## FrCsKLaI6 (space group F-43m)
r2SCAN meta-GGA results
maximum phonon frequency at Γ (simulation cell): 147.0 cm-1

## Ba₂TaSnO₆ (space group P4/mmm, No. 123), under 16 GPa
MACE-MPA-0 (machine-learned potential) results
mean atomic volume: 13.3 Å3/atom

## Ta₈Co₃Si (space group P422, No. 89)
SevenNet-l3i5 (machine-learned potential) results
heat of formation: -0.35 eV per atom

## BaPdBiO₆ (space group P312, No. 149)
HSE06 hybrid DFT results
mean atomic volume: 16.1 Å3/atom

## silver aluminium selenide (space group P4₂/m, No. 84)
DFT-LDA results
mean atomic volume: 26.2 Å3/atom
experimental value: AgAlSe2 (I-42d): volume 23.83 Å³/atom (diffraction)

## TaO (space group Fm-3m), on the lattice of TaC
MACE-MPA-0 (machine-learned potential) results
remark: without LO-TO splitting
ω_max(Γ): 296 cm-1

## ordered Mg₀.₂₅Hg₀.₇₅O (space group P-43m, No. 215)
MACE-MPA-0 (machine-learned potential) results
remark: doubtful: the cell is unstable against strain in DFT
polycrystalline longitudinal sound velocity: 3.569 km/s
polycrystalline transverse sound velocity: 1.238 km/s
elastic-constant Debye temperature TD: 163.6 K

## YAu2Ge2 (space group I4/mmm), at 9 GPa
HSE06 hybrid DFT results
DOS near EF (about ±0.2 eV): 0.165 states/eV per atom

## CaAg₂Ga₄ (space group I4/mmm, No. 139)
HSE06 hybrid DFT results
mean atomic volume: 19.5 Å3/atom

## Al₄N₃P (space group P-43m, No. 215)
DFT (PBEsol) results
bulk elastic modulus: 156 GPa

## wurtzite GaP (space group P63mc), -0.75% biaxial strain in the (10-10) plane
DFT (PBEsol) results
remark: doubtful
low-frequency dielectric constant: 12.2
experimental value: unstrained GaP (zincblende, F-43m): static permittivity 11.1 (298 K)

## NaAlSe2 (space group R3m)
r2SCAN meta-GGA results
mean atomic volume: 21.1 Å3/atom
experimental value: NaAlSe2 (C2/c): volume 24.88 Å³/atom (diffraction)

## SiAsH (space group P3m1)
PBEsol+D3(BJ) results
heat of formation: 0.05 eV per atom

## laitakarite (Bi4Se3) (space group R-3m), +3% biaxial strain in the (0001) plane
rVV10 results
mean atomic volume: 32.6 Å3/atom
experimental value: unstrained Bi4Se3 (R-3m): volume 30.08 Å³/atom (diffraction)

## HfZn₅ (space group Cmmm, No. 65)
DFT (PBEsol) results
remark: without LO-TO splitting
ω_max(Γ): 200 cm-1

## Ag₂CdGeTe₄ (space group I-4, No. 82)
HSE06 hybrid DFT results
calculated E_gap: 0.80 eV

## Sr₃VAsO₈ (space group R3m, No. 160)
DFT (PBEsol) results
wavenumber of the lowest-lying optical phonon at the Brillouin zone centre (negative if imaginary): -68.44 cm-1
one-third of the trace of the high-frequency dielectric tensor: 3.676
isotropically averaged refractive index n(λ → ∞): 1.917
double refraction (ne − no): 0.015

## Y2LuAlO6 (space group R-3), -2% biaxial strain in the (10-10) plane
HSE06 hybrid DFT results
calculated E_gap: 5.74 eV

## BeCuF4 (space group P21/c)
DFT (PBEsol) results
wavenumber of the lowest-lying optical phonon at the Brillouin zone centre (negative if imaginary): -306.5 cm-1

## Tl₂In₃P₃S₃ (space group Pm, No. 6)
r2SCAN meta-GGA results
heat of formation: -0.31 eV per atom

## Ti₃Rh (space group Pm-3n, No. 223)
HISS results
mean atomic volume: 15.4 Å3/atom

## CsH₂P (space group Cm, No. 8)
r2SCAN meta-GGA results
hole conductivity effective mass (directional harmonic mean): 0.704 m0

## AgSiSb (space group R3m, No. 160)
vdW-DF3-opt2 results
mean atomic volume: 28.4 Å3/atom

## Sr2AlO3H (space group I4mm), -3% biaxial strain in the (110) plane
r2SCAN meta-GGA results
average in-plane stress (tensile positive): -8.673 GPa